DFT results

At the r2SCAN level, CaZnBi$_{2}$ (P4/nmm) shows a net magnetic moment μ of 0.00 μ_B/atom.

According to r2SCAN, SrRuO$_{3}$ (Pnma) has a largest atomic magnetic moment of 1.13 μ_B, a volume magnetization μ$_{0M}$ of 0.38 T, an abs((N_↑ − N_↓)/(N_↑ + N_↓)) at E$_{F}$ of 100 % and a magnetic energy difference ΔE = E$_{other}$ − E$_{FM}$ (lowest-energy other order) of 81 meV per magnetic atom. Experimentally, it has an ordered moment of 1.4 μB (perovskite, for Ru, neutron diffraction) and a saturation magnetisation of 0.2 T.

At the r²SCAN+U+rVV10 level, γ-Fe$_{2}$WO$_{6}$ shows a mass density of 6.88 g/cc and an energy relative to the most stable decomposition products of 0 meV per atom.

At the HSE06+D3 level, CdAl$_{4}$As$_{4}$Se (R3m) shows a calculated smallest direct band-gap energy E$_{g}$,dir of 2.59 eV, a calculated electronic band gap E$_{g}$ with SOC included of 2.07 eV, a mass density of 4.32 g/cc and an energy relative to the most stable decomposition products of 10 meV per atom.

According to r2SCAN, pyrochlore La$_{2}$Hf$_{2}$O$_{7}$ has a self-trapped hole (STH) level above E$_{v}$ of 1.75 eV and a stabilisation energy of the self-trapped hole relative to the delocalised hole of 0.573 eV.

At the r²SCAN+rVV10 level, In$_{5}$Te$_{6}$ (C2/m) shows a mass density of 6.65 g/cc, an energy relative to the most stable decomposition products of 26 meV per atom, a cohesive energy E$_{c}$ of 2.97 eV per atom and a DOS at the Fermi level of 0.25 per eV per atom.

At the r2SCAN level, Ta16SnC8As7 (P-6m2) shows a shear modulus of 130 GPa and a modulus of elasticity of 327 GPa.

According to r²SCAN+rVV10, CuAu-I-type GaSb$_{0.5}$As$_{0.5}$ has a Wulff shape elongation of 1, a flatness of the equilibrium crystal shape of 1, a percentage area of the main crystallographic form in the equilibrium habit of 59 %, an average surface energy of the equilibrium crystal shape of 0.732 J/m^2, an E$_{f}$ of a 5 nm nanoparticle of -0.139 eV per atom and a Wulff crystal sphericity of 0.93.

At the r2SCAN level, MgGa$_{2}$O$_{4}$ (P2$_{1}$/c) shows a self-trapped hole (STH) level above E$_{v}$ of 2.25 eV and a stabilisation energy of the self-trapped hole relative to the delocalised hole of 0.957 eV.

According to r2SCAN, the (131) surface of YNi4Si (Cmmm) (no spin) has a specific surface energy of 1.99 J/m^2.

According to the study of doping limits (r²SCAN+rVV10, against HSE06's band edges), PbSnTeSe (R3m) has an n-type pinning energy below the CBM of 0.15 eV, a p-type pinning energy relative to the VBM of -0.58 eV and a larger of the n-type and p-type doping limits of 0.15 eV.

At the HSE06 level, Tl$_{3}$Co(NO$_{2}$)$_{6}$ (Fm$\bar{3}$) shows a calculated smallest direct band-gap energy E$_{g}$,dir of 2.82 eV and a calculated electronic band gap E$_{g}$ with SOC included of 2.36 eV.

At the r²SCANh level, Sc$_{18}$Mo$_{2}$PoO$_{36}$ (P$\bar{3}$) shows a formation energy of -3.42 eV per atom.

At the r2SCAN level, the Fe$_{3}$GaSi$_{2}$ (10$\bar{1}$0) surface (P6/mmm) shows a r²SCAN ΔE$_{ads}$(H) of -0.35 eV, a r²SCAN ΔE$_{ads}$(S) of -1.65 eV and a difference in adsorption energies (H minus S) at the r²SCAN level of 1.30 eV.

At the r2SCAN level, TaNbW2 (Immm) shows a formation energy of -0.05 eV per atom.

At the r2SCAN level, NdNiAl (P$\bar{6}$2m) shows a r²SCAN ΔE$_{ads}$(H) of -0.89 eV, a CH$_{3}$ adsorption energy (r2SCAN) of 0.05 eV and an E$_{ads}$(H) − E$_{ads}$(CH$_{3}$) (r²SCAN) of -0.94 eV.

According to RPBE, the Zr$_{3}$InN (100) surface (Pm$\bar{3}$m) (remark: on the Zr2N side of (100), next to Zr) has an activation barrier E$_{a}$ for N$_{2}$(ads) dissociation calculated with the RPBE functional of 0.68 eV and a DFT-RPBE energy of side-by-side N$_{2}$ dissociation products of -2.97 eV.

According to r2SCAN, Ag3AsSe3 (R3c) has a formation energy of -0.14 eV per atom. In experiments on Ag3AsSe3 (R3c), the formation enthalpy is -101.8 kJ/mol (powder, 298 K, EMF with solid electrolyte).

At the r2SCAN level, Li$_{3}$Cu$_{2}$O$_{4}$ (C2/m) shows a mass density of 4.04 g/cc, an energy relative to the most stable decomposition products of 8 meV per atom, a cohesive energy E$_{c}$ of 4.08 eV per atom and a DOS at the Fermi level of 0.26 per eV per atom.

At the r2SCAN level, the Sc$_{4}$Mg$_{3}$Cu (211) surface (Im$\bar{3}$m) shows a workfunction of 3.57 eV.

According to r²SCAN+rVV10, the GaSb$_{2}$Te (001) surface (P4/mmm) has a specific surface energy of 0.43 J/m^2.

At the HSE06 level, Hg$_{2}$NpO$_{4}$ (P$\bar{1}$) shows a calculated smallest direct band-gap energy E$_{g}$,dir of 2.08 eV.

According to r2SCAN, the V$_{4}$W$_{3}$ (105) surface (I4/mmm) has a specific surface energy of 3.17 J/m^2.

According to RPBE, the SrPd$_{6}$Ga$_{4}$ (20$\bar{2}$1) surface (P$\bar{6}$m2) has an energy of oxygen adsorption with the revised Perdew–Burke–Ernzerhof (RPBE) functional of 0.01 eV, an E$_{ads}$ of CO (RPBE) of -1.14 eV and a RPBE adsorption energy of O relative to that of CO of 1.153 eV.

At the OFR2 level, Cr (Pm-3n) shows a formation energy of 0.13 eV per atom.

At the r²SCAN+rVV10 level, V$_{2}$P$_{3}$O$_{10}$ (P2$_{1}$/m) shows a formation energy of -2.48 eV per atom.

According to HSE06, CNGS (Ca$_{3}$Ga$_{3}$NbSi$_{2}$O$_{14}$) has a calculated smallest direct band-gap energy E$_{g}$,dir of 5.43 eV.

At the r2SCAN level, L12 MnZn$_{3}$ shows a bulk modulus K of 95 GPa.

At the r²SCAN+rVV10 level, ordered In$_{0.75}$Ga$_{0.25}$Sb (I$\bar{4}$2m) shows a mean atomic volume of 33.0 A^3/atom.

According to PBEsol, the Sc$_{5}$Si$_{4}$ (121) surface (Pnma) has a specific surface energy of 1.60 J/m^2.

At the r²SCANh level, Ag$_{3}$PS$_{4}$ (Pmn2$_{1}$) shows a formation energy of -0.30 eV per atom.

At the r2SCAN level, Cu$_{3}$Cd$_{2}$O$_{5}$ (Cmmm) shows a formation energy of -0.85 eV per atom.